First-principles data

PET-MAD-S 1.6 (machine-learned potential) gives Ti3TaSi8 (Cm) a formation energy of -0.50 eV/atom.
Experiment gives unstrained KTaO3 (Pm-3m) a smallest direct gap of 4.15 eV (295 K, spectroscopic ellipsometry). PBE0 predicts that KTaO3 (Pm-3m) (-3% biaxial strain in the (001) plane) has a theoretical smallest direct gap of 4.965 eV.
DFT-PBE gives Pb2SnTiO6 (Fm-3m) an electron effective mass of 0.31 m_e.
DFT-r2SCAN predicts that ZrSi2N4 (R3m) has an electron effective mass of 0.85 m_e.
DFT-PBEsol predicts that KNaFeF4 (Fmm2) has a largest spin moment on one atom of 3.464 μB.
DFT-PBE gives Li4CoF7 (F-43m) (remark: without LO-TO splitting) a highest zone-center phonon of 648 cm-1.
DFT-PBEsol gives Pb3Ti2SnO9 (Cm) (+4.5% shear strain between [001] and [010]) a hole mass (harmonic mean over directions) of 0.536 m_e, an energy relative to the unstrained cell of 5.134 meV/atom and a shear stress of 2.545 GPa.
DFT-PBEsol predicts that Pt3PdZn4 (Pmm2) has a longest distance from Pd to its first shell of neighbours of 2.786 Å.
DFT-r2SCAN predicts that ScInGa2O6 (R3) (on the lattice of ScInAl2O6) has a theoretical band gap of 4.09 eV.
DFT-PBE predicts that Sc5B2N7 (C2/m) (remark: doubtful: it includes the strain energy of another functional's geometry) has a formation energy of -1.13 eV/atom.
DFT-PBE predicts that CuGa2Al3O8 (Cm) (+1.12% shear strain between [001] and [010]) has an energy relative to the unstrained cell of 0.289 meV/atom and a shear stress of 0.722 GPa.
LAK predicts that PtPdGe2 (Pmn21) has a theoretical band gap of 0.00 eV.
SevenNet-l3i5 (machine-learned potential) predicts that Ti3Sn (Pm-3m) (+1.5% uniaxial strain along [001], other dimensions held) (remark: without LO-TO splitting) has a highest zone-center phonon of 184 cm-1.
DFT-PBE gives Nb4Zr2C3 (C2/m) a formation energy of -0.55 eV/atom.
Experimentally, Au (Fm-3m) has a volume of 16.96 Å³/atom (diffraction). EAM (force field) predicts that dhcp gold has a volume of 16.8 Å³/atom.
DFT-PBEsol gives Rh5Ga2As (Pbam) (+1.5% biaxial strain in the (100) plane) (remark: doubtful) an energy relative to the unstrained cell of 5.486 meV/atom.
rSCAN predicts that RuIr (P-6m2) has a density of states within about 0.2 eV of the Fermi level of 0.906 states/eV per atom and a mean Fermi velocity of 5.411 10⁵ m/s.
DFT-PBEsol predicts that infinite-layer SrCuO2 (P4/mmm) has a volume of 13.0 Å³/atom.
PET-MAD-S 1.6 (machine-learned potential) predicts that ordered Zr0.5Hf0.5Mo2N3 (P-3m1) (-3% uniaxial strain along [0001]) has an energy relative to the unstrained cell of 13.18 meV/atom and a uniaxial stress, positive in tension of -12.78 GPa.
DFT-r2SCAN predicts that Pd2NiAg (F-43m) (at 10 GPa) has a density of states within about 0.2 eV of the Fermi level of 0.969 states/eV per atom, a mean Fermi velocity of 2.586 10⁵ m/s, a spin polarisation near the Fermi level of -69.27 % and a largest spin moment on one atom of 0.862 μB.
DFT-PBE predicts that wurtzite BeTe (P63mc) (remark: doubtful: the cell isn't fully relaxed) has a formation energy of -0.23 eV/atom.
DFT-PBEsol predicts that InGa2BN4 (Cm) has a shortest distance from B to its first shell of neighbours of 1.569 Å and a longest distance from B to its first shell of neighbours of 1.804 Å.
DFT-PBEsol predicts that YSn2 (Cmce) (on the lattice of YPb2) has a theoretical band gap of 0.00 eV.
DFT-PBE predicts that perovskite potassium magnesium fluoride (Pm-3m) has a formation energy of -3.23 eV/atom.
DFT-PBE predicts that WIrO4 (Cmmm) (-2.4% uniaxial strain along [010]) has a density of states within about 0.2 eV of the Fermi level of 0.277 states/eV per atom.
MACE-MPA-0 (machine-learned potential) gives SrCaHf2O6 (I-42m) a lowest optical phonon at the zone centre (negative if imaginary) of -127.2 cm⁻¹.
DFT-PBE gives YScN2 (P4/mmm) (+0.8% uniaxial strain along [110]) (remark: doubtful: the gap is so narrow that the bands may be crossed or inverted) a theoretical smallest direct gap of 0.064 eV.
DFT-r2SCAN predicts that ordered W0.5Mo0.5O3 (P4mm) has a theoretical band gap of 0.37 eV.
DFT-PBE predicts that PbSiC2 (P63mc) (on the lattice of SnSiC2) has a mean distance to the nearest neighbour of 1.942 Å and a mean distance from the Pb site to its 4 nearest neighbours of 2.171 Å.
DFT-PBE gives ScMnNi4In2 (R-3m) (+0.75% biaxial strain in the (0001) plane) a magnetic moment of 0.53 μB/atom.
DFT-PBE gives Si7C3 (R3m) (+1.5% biaxial strain in the (0001) plane) a volume of 13.8 Å³/atom.
LAK gives Pt2Pd3Ge2Si3 (P3m1) (at 10 GPa) a density of states within about 0.2 eV of the Fermi level of 0.373 states/eV per atom.